DFT results

## ThCN (space group #12), Th-site Zr (Zr_Th), substituted fraction x = 1/8
r2SCAN results
computed largest energy gap near the Fermi level: 1.617 eV
computed HOMO-LUMO energy gap ΔE_HL: 1.617 eV

## Bi2Te2Se (space group #166), sheet, layer count 3
PBE+D3(BJ) results
mean nearest-neighbour (NN) spacing: 3.055 angstrom
distance between the outermost atomic planes: 27.07 angstrom
mean interlayer distance: 9.919 angstrom

## Ga3PAs2 (space group Pmn21), (100) surface, 5.9 Å film
WC results
EA: 4.9 eV

## SrAl4 (space group I4/mmm), (100) surface, 8.9 Å film
RPBE results
workfunction: 3.6 eV
experimental value: SrAl4 (body-centred tetragonal, I4/mmm): work function 3.05 eV (film, (001) face, UPS secondary electron cutoff)

## CaPbS2 (space group R-3m), (11-20) surface, 6.1 Å film
LDA results
remark: doubtful: it includes the strain energy of another functional's geometry
γ_surf: 0.9 J m-2

## A-type Lu2O3 (space group P-3m1), Pb substituting for Lu, under -1.5% of biaxial strain in the (0001) plane, 1 in 12
PBEsol results
remark: doubtful: the moment doesn't fit the electron count, so bands are partly filled on this k-mesh
net spin magnetic moment per cell: 0.893 Bohr magnetons
maximum local spin moment: 0.212 Bohr magnetons

## rhombohedral LiNbO3 (space group #161), Li-site Cd (Cd_Li), Cd doping level: 25%
PBE results
a: 5.317 angstrom
lattice constant c: 13.98 angstrom
⟨d_NN⟩ (dopant site, 6-fold coordination): 2.397 angstrom
volumetric strain based on volume per atom: 4.954 %

## (100)-oriented TiMoSi2 surface (space group #31), 7.9 Å thick layer
WC results
workfunction: 4.4 eV